Simulation summary

Calculations on a nanosheet of titanium dichloride (TiCl₂) (R3m) (N = 4 layers) with HSE06+D3(BJ) yield a calculated lowest direct band-gap energy E_dir of 1.480 eV and a mh* (harmonic average over directions) of 0.454 m₀.
With DFT-r2SCAN, we obtain for the (001) surface of Mg2NF (I41/amd) (7.5 Å film) a calculated lowest direct band-gap energy E_dir of 2.547 eV.
Calculations on the (100) surface plane of cesium iodate (CsIO₃) (Pmn2₁) (13.1 Å thin film) with DFT-PBEsol yield a calculated lowest direct band-gap energy E_dir of 2.990 eV. As measured, bulk CsIO3 (R3m) has a band gap of 4.2 eV (powder).
Calculations on the (100) surface plane of ordered Mg₀.₂Cd₀.₄Hg₀.₄S (I4̄m2) (4.1 Å thin film) with HISS+SOC yield a calculated lowest direct band-gap energy E_dir of 3.111 eV.
Calculations on the (010) surface plane of Cd₃S₂Te (Imm2) (6.4 Å thin film) with DFT (LDA) yield a calculated lowest direct band-gap energy E_dir of 1.061 eV.
With sX-LDA, we obtain for thallium(I) bromide (TlBr) (P6₃/mmc) a calculated lowest direct band-gap energy E_dir of 2.514 eV. Experiment gives TlBr (Pm-3m) a smallest direct gap of 3.05 eV (optical).
With DFT-HSE06, we obtain for the (010) surface plane of Ga₂AlB₂As₅ (Cm) (5.6 Å thin film) a calculated lowest direct band-gap energy E_dir of 0.822 eV.
Calculations on the (010) surface of NaLiZnSe2 (C2/m) (4.0 Å film) with DFT-r2SCAN yield a calculated lowest direct band-gap energy E_dir of 2.980 eV.
Calculations on the (101̄0) surface plane of GaAl₂As₃ (P6₃mc) (6.9 Å thin film) with EV93 yield a calculated lowest direct band-gap energy E_dir of 1.645 eV.
With DFT-r2SCAN, we obtain for the (110) surface plane of LiTlSe₂ (I4̄2d) (10.5 Å thin film) a calculated lowest direct band-gap energy E_dir of 1.494 eV.
With DFT-HSE06, we obtain for AgZn2AlSe4 (I-42m) a calculated lowest direct band-gap energy E_dir of 2.162 eV and a mh* (harmonic average over directions) of 0.416 m₀.
Calculations on Hg₂ZnS₃ (Cmc2₁) with HISS yield a calculated lowest direct band-gap energy E_dir of 1.691 eV.